Q: What does HSE06@PBE give for MoSeTe (P6̄m2) (-4.5% (0001) biaxial strain)?
A: The theoretical band gap is 0.58 eV.

Task: estimate the DFT (r2SCAN) result for In₄AlPAs₄ (Cm).
Answer: formation energy -0.43 eV/atom

Task: estimate the optB88-vdW result for Mn₃FeSi₄ (R3).
Answer: magnetic moment 0.34 μB/atom

Q: What does r²SCAN0 give for lead iron tantalate (Fm3̄m) (ε_[111] = +1%, uniaxial) (remark: not the ground state)?
A: The largest spin moment on one atom is 4.316 μB.
In the lab, unstrained Pb2FeTaO6 (alloy, R3m) shows an ordered moment of 3.08 μB (for Fe, 10 K, neutron powder diffraction).

Task: estimate the DFT-PBE result for silicon carbide (P6₃/mmc).
Answer: volume 8.5 Å³/atom
Measurements on SiC (R3m) find a volume of 10.36 Å³/atom (diffraction).

Task: estimate the PW91 result for an ultrathin sheet of gallium selenide.
Answer: theoretical smallest direct gap 1.902 eV

Q: What does HSE06@PBE give for Na₆LiAgS₄ (C2/m) (+1% (010) biaxial strain)?
A: The theoretical smallest direct gap is 3.529 eV.

Q: What does DFT-PBE give for Ta₄VC₅ (I4/mmm) (ε_[100] = +3%, uniaxial)?
A: The volume is 11.1 Å³/atom.

Q: What does PBE+D3(BJ) give for zirconium diselenide (P3̄m1)?
A: The lowest optical phonon at the zone centre (negative if imaginary) is 111.8 cm⁻¹.

Q: What does DFT-PBEsol give for an ultrathin sheet of cadmium iodide?
A: The lowest optical phonon at the zone centre (negative if imaginary) is 51.45 cm⁻¹.

Q: What does rigid-ion Morse (force field) give for monoclinic zirconia ((010) biaxial strain, ε_∥ = -2.25%, ε_⊥ = 0)?
A: The energy relative to the unstrained cell is 15.37 meV/atom and the mean in-plane stress, positive in tension is -9.957 GPa.

Task: estimate the DFT (LDA) result for selenium (P3₁21).
Answer: elastic constant C33 117.8 GPa, elastic constant C44 47.69 GPa, Poisson's ratio (Hill average) 0.234, longitudinal speed of sound in a polycrystal 3.572 km/s, transverse speed of sound in a polycrystal 2.104 km/s and elastic Debye temperature 244.0 K
As measured, Se (amorphous) has a Poisson's ratio of 0.33, a longitudinal speed of sound of 1.84 km/s (ultrasonic) and a transverse speed of sound of 0.96 km/s (290 K). As measured, Se (γ) has a Debye temperature of 152 K (calorimetric).

Task: estimate the PBE0@PBE result for Sn2S3Se (P21/m) (-2.25% biaxial strain in the (001) plane).
Answer: theoretical band gap 2.09 eV

Q: What does DFT-PBEsol give for L12 Fe3Ni (Pm-3m) (-2.4% biaxial strain in the (111) plane)?
A: The magnetic moment is 1.35 μB/atom.

Q: What does optB88-vdW give for Ta2Pt3SSe9 (P3m1)?
A: The density of states within about 0.4 eV of the Fermi level is 0.374 states/eV per atom.

Q: What does PBE+D3(BJ) give for Hf₂TiSnS₈ (Cm)?
A: The shortest distance from Ti to its first shell of neighbours is 2.384 Å and the longest distance from Ti to its first shell of neighbours is 2.528 Å.